compound	space group	system	method	calculated min. direct gap [eV]	experiment
AgBiP₂S₆	P-1, triclinic	geometry optimized at the r²SCAN+rVV10 level	DD-RSH-CAM with spin-orbit coupling	2.11	band gap 1.7 eV (powder, 295 K, diffuse reflectance)
rock-salt SrTe	Fm-3m, cubic	geometry optimized at the r²SCAN+rVV10 level	DD-r2SCANH with spin-orbit coupling	3.60	smallest direct gap 3.6 eV (optical spectroscopy)
MgO₅Te₂	Pbcn, orthorhombic	-	HSEsol	3.29	-
S₃TaTl	Pnma, orthorhombic	at the r2SCAN geometry	r2SCAN0	1.94	optical gap 0.78 eV (at an unstated temperature)
corundum-type Co₄Nb₂O₉	-	-	HSEsol	3.16	-
alpha-GeTe	R3m	-	r2SCAN, corrected for spin-orbit coupling	0.84	-
MgCr2O4	Fd-3m	-	HSEsol	4.63	MgCr2O4 (Fd-3m): band gap 3.1 eV (nanostructure)
Al₂MnO₄ spinel	-	-	r2SCAN0	5.95	-
monoclinic Ga₂S₃	Cc, monoclinic	-	PBE0	3.62	band gap 3.2 eV
GeMnP₂ chalcopyrite	-	at the r2SCAN geometry	PBE0	3.03	-
Ba₄Ga₅LiSe₁₂	P-42₁c, tetragonal	geometry optimized at the r²SCAN+rVV10 level	CAM-B3LYP	5.56	-
BiCdO2Cl	P21/m	on the r2SCAN+rVV10 structure	HISS	4.84	-